Simulation summary

According to DFT (r2SCAN), Pb3F5Br [Cmc21] (at 4.5 GPa) has a direction-averaged hole mass m_h (harmonic mean) of 3.464 mₑ.
According to DFT (PBEsol), Li6NbAsO8 [P2, No. 3] (+2% uniaxial strain along [010]) has a direction-averaged hole mass m_h (harmonic mean) of 1.930 mₑ, a strain energy per atom of 1.382 meV per atom and a σ_uniaxial (tensile > 0) of 2.526 GPa.
According to GLLB-SC, MgZnSeTe [R3m, No. 160] has a direction-averaged hole mass m_h (harmonic mean) of 0.287 mₑ.
According to r2SCAN+D3(BJ), SrCa2F6 [I4/mmm, No. 139] (+2% biaxial strain in the (001) plane) has a direction-averaged hole mass m_h (harmonic mean) of 2.086 mₑ, a strain energy per atom of 5.909 meV per atom and an average in-plane normal stress (+ tensile, − compressive) of 3.267 GPa.
At the DFT-LDA level, Cs2In2Br3Cl3 [Fmm2] (remark: doubtful) shows a direction-averaged hole mass m_h (harmonic mean) of 0.426 mₑ.
At the RPBE level, Ag2PdBr4 [P4/mmm] (on the lattice of K2PdBr4) shows a direction-averaged hole mass m_h (harmonic mean) of 3.337 mₑ.
According to DFT (PBE), AlGa2P2As [I-4m2, No. 119] has a direction-averaged hole mass m_h (harmonic mean) of 0.195 mₑ, a Voigt–Reuss–Hill shear modulus of 46.14 GPa, an E_VRH of 114.1 GPa, an elastic stiffness constant C11 of 144.6 GPa and an elastic stiffness constant C12 of 24.40 GPa.
According to DFT (PBEsol), InTaO4 [P-4m2] (at 2 GPa) has a direction-averaged hole mass m_h (harmonic mean) of 1.490 mₑ.
At the GFN1-xTB (tight binding) level, ZrSi5C6 [P3m1, No. 156] shows a direction-averaged hole mass m_h (harmonic mean) of 1.246 mₑ, an elastic stiffness constant C11 of 350.1 GPa, an elastic stiffness constant C12 of 111.8 GPa, an elastic stiffness constant C13 of 78.78 GPa and an elastic stiffness constant C33 of 347.1 GPa.
At the DFT-LDA level, orthorhombic GeS [Pnma] (-1% biaxial strain in the (100) plane) shows a direction-averaged hole mass m_h (harmonic mean) of 0.443 mₑ. Measurements on unstrained GeS (orthorhombic layered, Pnma) find a hole mass of 1.59 m_e (along b, 77 K, ARPES).
According to DFT (PBEsol), Sc3InAlN5 [I4mm, No. 107] (remark: doubtful: the gap is so narrow that the bands may be inverted) has a direction-averaged hole mass m_h (harmonic mean) of 0.333 mₑ.
According to DFT-LDA, Be3ZnS2Se2 [P3m1, No. 156] has a direction-averaged hole mass m_h (harmonic mean) of 0.486 mₑ.